Ba13Au14Sb14 (0001) (P-3, trigonal) / r2SCAN meta-GGA / surface energy 0.66 J/m2
CsRbGd2O4 (P-6m2, hexagonal) / r2SCAN meta-GGA / shear modulus 43 GPa / Young's modulus 109 GPa
SrIn2P2 (R-3m, rhombohedral) / HSE06+D3 / theoretical least direct gap 1.17 eV / theoretical band gap with spin-orbit coupling 1.17 eV / density 5.02 g/cm³ / energy above competing phases -59 meV/atom
Ba15GdCdSc15O40 (P1, triclinic) / a learned potential, on a structure that the potential relaxed and DFT didn't / volume by a learned potential, on a structure that it relaxed and DFT didn't 15.39 Å³ per atom / formation energy by a learned potential, on a structure that it relaxed and DFT didn't -3.455 eV per atom / energy above rivals by a learned potential, on a structure that it relaxed and DFT didn't 46 meV per atom
Cd2Zr3O8 (C2/m, monoclinic) / r2SCAN meta-GGA / shear modulus 36 GPa / Young's modulus 99 GPa
Hf2B2O7 (Pnma, orthorhombic), pH: 7 / a Pourbaix diagram (r2SCAN, with tabulated energies of ions and oxides) / driving force to decompose in water at pH 7 and 1.23 V 0.09 eV per atom / share of its atoms other than O and H that dissolve or leave as gas at pH 7 and 1.23 V 50 % / volume of the solids with oxygen that it turns into at pH 7 and 1.23 V, over its own 0.7
Y2CdWO7 (Cmcm, orthorhombic), ion: O, by: vacancy, directions: 1 / a search for hops corrected in HSE06 (with a learned potential, which alone relaxed some or all structures) / migration barrier for O by vacancies along the easiest path, by HSE06 1.81 eV
Sr2NiO3 (Immm, orthorhombic) / r2SCAN+rVV10 / magnetic moment 0.00 μB/atom
Sc3Hf11C13 (R3m, rhombohedral) / r2SCAN meta-GGA (remark: the magnetic order is undecided) / largest atomic moment 0.09 μB / magnetisation 0.02 T / size of the spin polarisation at Fermi level 18 %
BaAg2GeS4 (100) (I-42m, tetragonal) / r2SCAN+rVV10 / surface energy 0.50 J/m2
Ca3AsN (Cmcm, orthorhombic) / r2SCAN meta-GGA / density 3.19 g/cm³ / energy above competing phases 165 meV/atom / cohesive energy 3.91 eV/atom / states at Fermi level 0.01 per eV per atom
BiIn2Te4 (100) (I4/m, tetragonal) / r2SCAN meta-GGA / adsorption energy of whole CH4 in r2SCAN -0.10 eV
SrCuZnGaS4 (P31, trigonal) / HSEsol / volume 20.8 Å³/atom
K2Ni9In7Sb4 (R-3m, rhombohedral) / r2SCAN+rVV10 / mean surface energy of the equilibrium shape 0.44 J/m² / share of the equilibrium shape on its main form of face 70 % / flatness of the equilibrium shape 4.25 / elongation of the equilibrium shape 1 / sphericity of the equilibrium shape 0.65 / formation energy of a 5 nm particle -0.159 eV per atom
WSi2N4 (P-6m2) / HSE06 hybrid DFT / theoretical band gap 2.51 eV
α-quartz SiO2 (P3221) / r2SCAN meta-GGA / electronic permittivity by r2SCAN 2.38 [experiment: electronic permittivity = 2.4 (α-quartz)]
LiGdAg3Ir3(SO4)8 (C2, monoclinic) / r2SCAN meta-GGA / density 4.98 g/cm³ / energy above competing phases 30 meV/atom / cohesive energy 4.46 eV/atom
Cu3Ti2Nb2O12 (Pn-3, cubic) / r2SCAN+U / volume 10.8 Å³/atom
CoNiPt2 (P4/mmm, tetragonal) / r2SCAN meta-GGA / largest atomic moment 2.22 μB / magnetisation 0.83 T / size of the spin polarisation at Fermi level 59 % / lead of parallel spins over the best other order 44 meV per magnetic atom
Au5Zn (R32), (01-18) surface / r2SCAN meta-GGA (remark: perhaps lowered by a distortion) / surface energy 0.88 J/m2
TiTaS4 (Pmc21, orthorhombic) / rev-vdW-DF2 / formation energy -1.26 eV/atom
BaCu2ThS4 (C2/m, monoclinic), elements: metals / r2SCAN meta-GGA / energy of the cheapest swap of two unlike atoms 3.01 eV
Ta2W4Mo3 (P4/nmm) / r2SCAN meta-GGA / formation energy -0.13 eV/atom
Ti4C3N (01-18) (R-3m, rhombohedral) / r2SCAN meta-GGA / surface energy 1.66 J/m2
Cs2Cd3S4 (Ibam, orthorhombic) / DD-RSH-CAM with spin-orbit coupling / theoretical excess of the least direct gap over the band gap by DD-RSH-CAM 0.00 eV
Pt2CuAg (R-3m, rhombohedral) / r2SCAN+rVV10 / bulk modulus 208 GPa
Hf3Co34Ga33 (P4/m) / r2SCAN meta-GGA / bulk modulus 175 GPa
La3GeTe2 (P-3m1, trigonal) / r2SCAN+D4 / magnetic moment 0.00 μB/atom
Th2Ru2In (Cmmm), (010) surface / RPBE / adsorption energy of N by RPBE -0.30 eV
2H-BaNiO3 (P63/mmc, hexagonal) / r2SCAN, with faces that a learned potential relaxed and DFT didn't / formation energy of a 5 nm particle, from slabs that a learned potential relaxed and DFT didn't -1.841 eV per atom
SrLaAlO4 (C2/m), O vacancy / the study of a defect (r2SCAN, against HSE06's band edges) / mid-gap formation energy of an O vacancy at the oxygen-poor limit -1.31 eV
SrSeO4 (P21/c, monoclinic) / r2SCAN meta-GGA / shear modulus 31 GPa / Young's modulus 78 GPa